First-principles data

- MgCu (P4/mmm), cell parameters taken from MgNi: r2SCAN+SOC density of states within about 0.2 eV of the Fermi level 0.264 states/eV per atom
- InPd (P6<sub>3</sub>/mmc): HSE06 formation energy -0.60 eV/atom [experiment: InPd (Pm-3m): formation enthalpy = -122.8 kJ/mol, or -0.6364 eV/atom (powder, 320 K, liquid-tin solution calorimetry)]
- Ca<sub>2</sub>Pd<sub>3</sub>Si (R-3m), (11-20)-plane biaxial strain: +2%, cell clamped out of plane: HSE06 calculated band gap 0.00 eV
- Cu<sub>2</sub>SiS<sub>2</sub>Se (Imm2): v2-sregTM electron effective mass 0.34 m_e
- Y<sub>4</sub>RuCo (I422), cell parameters taken from Sc<sub>4</sub>RuCo: r2SCAN+rVV10 density of states within about 0.2 eV of the Fermi level 0.975 states/eV per atom
- Ta<sub>3</sub>W<sub>2</sub>Nb (P4/mmm): HSE06 bulk modulus 229 GPa
- Zr<sub>2</sub>Cd<sub>3</sub> (P4/nmm): MACE-MPA-0 (machine-learned potential) formation energy -0.12 eV/atom
- ZnCrF6 (R-3), -2.4% uniaxial strain along [0001]: PBEsol+SOC magnetic moment 0.25 μB/atom
- full-Heusler Co<sub>2</sub>FeAl, under uniaxial strain of -0.75% in the [111] direction: EAM (force field) lowest optical phonon at the zone centre (negative if imaginary) 194.1 cm⁻¹
- Cu<sub>2</sub>MnI<sub>4</sub> (I-42m): MACE-MPA-0 (machine-learned potential) bulk modulus 16 GPa
- YIn<sub>3</sub> (P6<sub>3</sub>/mmc): PBEsol resistivity at 300 K 33.0 μΩ cm [experiment: YIn3 (Pm-3m): resistivity = 8 μΩ cm (single crystal, 295 K, four-wire resistance)]
- RbHgScF<sub>6</sub> (P312): r2SCAN lattice constant a 5.905 Å, density 4.273 g/cm³, mean distance to the nearest neighbour 2.148 Å
- zinc-blende beryllium telluride, shear strain of +2.25% between the [110] and [001] directions: PET-OMAD-S (machine-learned potential) mean lattice thermal conductivity at 300 K 86.03 W/(m K), mean lattice thermal conductivity at 300 K with a single isotope of each element 164.3 W/(m K)
- In<sub>5</sub>AlP<sub>4</sub>Sb<sub>2</sub> (P3m1), under uniaxial strain of +1.5% in the [1-100] direction: SevenNet-l3i5 (machine-learned potential) volume 28.7 Å³/atom
- YZrSb<sub>2</sub> (R-3m): r2SCAN+SOC formation energy -1.06 eV/atom
- wurtzite boron phosphide, (10-10)-plane biaxial strain: +1.5%, cell clamped out of plane: PBEsol+D3(BJ) energy relative to the unstrained cell 7.264 meV/atom, mean in-plane stress, positive in tension 6.546 GPa
- ZrTi2B6 (R-3m): RPA@r2SCAN formation energy -1.02 eV/atom
- Rb<sub>2</sub>NaGaI<sub>4</sub> (P2/m), cell parameters taken from K<sub>2</sub>NaGaI<sub>4</sub>: HSE03 calculated band gap 3.51 eV
- Au<sub>2</sub>HgSiS<sub>3</sub>Se (Cm): HSE06 lowest optical phonon at the zone centre (negative if imaginary) 17.57 cm⁻¹
- ZrAuAl (P6<sub>3</sub>mc): r2SCAN+SOC formation energy -0.75 eV/atom
- CuPN<sub>2</sub> (I-42d), (110)-plane biaxial strain: -2.4%, cell clamped out of plane: r2SCAN-L energy relative to the unstrained cell 19.98 meV/atom, mean in-plane stress, positive in tension -13.97 GPa
- MgYCuP<sub>2</sub> (P3m1): PET-MAD-S 1.6 (machine-learned potential) lowest optical phonon at the zone centre (negative if imaginary) 89.90 cm⁻¹, mean lattice thermal conductivity at 300 K 2.447 W/(m K), lattice thermal conductivity across the c axis at 300 K 2.885 W/(m K), lattice thermal conductivity along the c axis at 300 K 1.572 W/(m K), mean lattice thermal conductivity at 300 K with a single isotope of each element 2.471 W/(m K)
- Mn<sub>2</sub>CoGa (P4mm): MACE-MPA-0 (machine-learned potential) elastic constant C44 124.2 GPa, Poisson's ratio (Hill average) 0.211, longitudinal speed of sound in a polycrystal 4.963 km/s, transverse speed of sound in a polycrystal 3.003 km/s, elastic Debye temperature 434.4 K
- Sb<sub>2</sub>S<sub>2</sub>Se (R3m): HSE06+D3(BJ) volume 23.6 Å³/atom